Calculated properties

At the LDA level, h-BN [P63/mmc] shows a calculated smallest direct gap of 4.415 eV. When BN (hexagonal (layered), P63/mmc) is measured, the smallest direct gap is 6.42 eV (film, 300 K, photocurrent excitation spectroscopy).
According to r²SCAN0, Al7P2AsSb4 [R3m] has a calculated smallest direct gap of 1.926 eV.
At the TPSS level, MgCdSSe [Pmm2, orthorhombic] shows a calculated smallest direct gap of 1.833 eV.
At the PBEsol level, AlGaTe<sub>3</sub> [Cc, monoclinic] shows a calculated smallest direct gap of 0.586 eV.
At the evGW@r²SCAN level, SrIn2P2 [P63/mmc] shows a calculated smallest direct gap of 1.074 eV.
At the r2SCAN level, SrLaLiSSe<sub>2</sub> [Cmcm, orthorhombic] shows a calculated smallest direct gap of 2.405 eV.
According to rVV10, CaMgPCl [R-3m, rhombohedral] has a calculated smallest direct gap of 2.676 eV.
At the r2SCAN level, InAl<sub>2</sub>GaAs<sub>2</sub>Sb<sub>2</sub> [Pm, monoclinic] (+1.5% (010) biaxial strain, out-of-plane dimension fixed) shows a calculated smallest direct gap of 0.288 eV.
At the B3PW91 level, YAgTe<sub>2</sub> [P-3m1, trigonal] shows a calculated smallest direct gap of 2.278 eV.
At the r²SCAN+D4 level, HgZn<sub>7</sub>Se<sub>8</sub> [P3m1, trigonal] (in the HgZn<sub>7</sub>S<sub>8</sub> lattice) shows a calculated smallest direct gap of 1.256 eV.
According to HSE06, KNa<sub>2</sub>PO<sub>4</sub> [I-42m, tetragonal] has a calculated smallest direct gap of 6.269 eV and a hole mass (harmonic mean over directions) of 4.510 m_e.
According to r²SCAN+SOC, Mg3Zr2TiN6 [C2/m] has a calculated smallest direct gap of 1.714 eV.
According to BLYP, B<sub>5</sub>N<sub>2</sub>P<sub>2</sub>As [I-4m2, tetragonal] (at 5 GPa) has a calculated smallest direct gap of 0.619 eV.
According to r²SCAN+D3(BJ), Bi<sub>2</sub>Si<sub>2</sub>O<sub>7</sub> [C2/m, monoclinic] (at 12 GPa) has a calculated smallest direct gap of 3.470 eV.
According to DSH, zincblende aluminum arsenide has a calculated smallest direct gap of 3.000 eV. Measurements on it find a smallest direct gap of 3.1 eV (300 K, at Gamma).
According to rMS-RPBEl, TaAsO5 [P4/nmm] has a calculated smallest direct gap of 4.527 eV.